Computed values

Task: estimate the r²SCAN result for Al$_{2}$PAs (R3m).
Answer: a-axis length 3.941 Å and c lattice constant 19.31 Å

Task: estimate the MACE-MPA-0 (machine-learned potential) result for tellurium at the bromine position in LiBr (I4/mmm) (+2% biaxial strain in the (001) plane, 1/16 doping).
Answer: substitution energy 3.04 eV

Q: What does GGA-PBEsol give for ScHfZr$_{2}$N (Cmc2$_{1}$)?
A: The V/N is 18.4 Å3/atom.

Task: estimate the GGA-PBE result for the (1 1 0) facet of white tin (Sn) (t$_{film}$ = 8.4 Å).
Answer: computed E$_{g}$ 0.00 eV
Experiment gives bulk Sn (I41/amd) a band gap of 0 eV (a metal, no gap).

Task: estimate the rev-vdW-DF2 result for a sheet of PbSi4C4Sn (R3m) (2 layers).
Answer: average nearest-neighbor distance 2.029 Å, vertical height h between the lowest and highest atoms 29.96 Å and average layer spacing d$_{avg}$ 16.75 Å

Q: What does GGA-PBEsol give for CdZnSe$_{2}$ (0 1 0) (Cm) (t$_{film}$ = 10.3 Å)?
A: The electron affinity (EA) is 4.15 eV.

Q: What does HSE give for neutral interstitial phosphorus in Al$_{3}$PAs$_{2}$ (Cm) (simulation box of 36 atoms)?
A: The computed maximum gap around the Fermi energy is 0.635 eV, the computed ε(lowest unoccupied) − ε(highest occupied) is 0.574 eV, the total spin magnetic moment of the cell is 0.999 μB and the maximum local spin moment is 0.154 μB.

Task: estimate the HSE result for the (11-20) surface of hexagonal-diamond Ge (P63/mmc) (6.0 Å film, hydrogen-capped).
Answer: computed E$_{g}$ 2.67 eV

Task: estimate the LDA result for AlNO$_{4}$ (1 0 0) (P2$_{1}$) (t$_{film}$ = 11.6 Å).
Answer: computed lowest direct band-gap energy E$_{dir}$ 1.805 eV

Q: What does HSE06@PBE give for GaAlN$_{2}$ (1 1 0) (P4/mmm) (t$_{film}$ = 12.4 Å)?
A: The electron affinity (EA) is 3.07 eV.

Task: estimate the r2SCAN+D3(BJ) result for demicheleite-(Cl) (BiSCl) (Pnma).
Answer: computed E$_{g}$ 2.16 eV
In the lab, BiSCl (Pnma) shows a band gap of 1.9 eV (powder).

Task: estimate the GGA-PBEsol result for HfTiO$_{4}$ (1 0 0) (Pmn2$_{1}$) (t$_{film}$ = 3.9 Å).
Answer: ionization energy 7.62 eV